hexagonal CdSe, under biaxial strain of +1.5% in the (0001) plane
functional: DFT-PBE
volume: 30.3 Å^3/atom
experiment: unstrained CdSe (P63mc): volume 28.05 Å³/atom (diffraction)

monoclinic RuFeTe4 in P2/m, uniaxial strain ε = +2% along [010]
functional: MACE-MPA-0 (machine-learned potential)
E(ε) − E(0): 4.254 meV atom⁻¹
applied uniaxial stress (σ > 0 for tension): 3.066 GPa

PbI2, 2D slab, biaxial in-plane strain ε = +2%
functional: TPSS
remark: without LO-TO splitting
highest optical phonon frequency at Γ: 112 1/cm

trigonal Al2Cu in P-3m1, uniaxial strain ε = +1.5% along [1-100]
functional: DFT-PBEsol
electronic DOS in a window of about ±0.2 eV centered on the Fermi energy: 0.243 states/eV per atom
avg. Fermi velocity v_F: 9.976 10⁵ m/s
E(ε) − E(0): 0.974 meV atom⁻¹
applied uniaxial stress (σ > 0 for tension): 1.731 GPa